We ran r²SCAN+rVV10 on orthorhombic BaAlBi<sub>2</sub> (Cmcm) and found that its volume is 33.5 Å³/atom. We ran r²SCAN+U on monoclinic MgNi<sub>3</sub>(P<sub>2</sub>O<sub>7</sub>)<sub>2</sub> (P2<sub>1</sub>/c) and found that its volume is 10.5 Å³/atom. We ran r2SCAN on CaBi2UO8 (Cmmm) and found that its volume is 15.2 Å³/atom. We ran r2SCAN on Y2Pt6P (R-3m) and found that its volume is 17.4 Å³/atom. When orthorhombic C<sub>5</sub>HF<sub>4</sub>N (Pnma) is calculated with r²SCAN+rVV10, the volume is 11.1 Å³/atom. In experiments on it, the volume is 11.86 Å³/atom (100 K, diffraction). When C10H9NO3 (P-1) is calculated with r²SCAN+rVV10, the volume is 9.1 Å³/atom. Experimentally, it has a volume of 9.69 Å³/atom (293 K, diffraction). When tetragonal HfCoAs<sub>2</sub> (P4/nmm) is calculated with r2SCAN, the volume is 15.9 Å³/atom. We ran r2SCAN on hexagonal Ba<sub>2</sub>Sr<sub>3</sub>InGa<sub>5</sub> (P-6m2) and found that its volume is 29.4 Å³/atom.